Simulation summary

Q: What does SevenNet-0+D3(BJ) (machine-learned potential) give for zinc gallium oxide spinel (-1.5% uniaxial strain along [110])?
A: The mean atomic volume is 10.5 Å³ per atom.

Task: estimate the HSE06 result for cinnabar-type mercury(II) selenide (P3121, #152).
Answer: mean atomic volume 29.5 Å³ per atom
Experiment gives HgSe (F-43m) a volume of 28.07 Å³/atom (diffraction).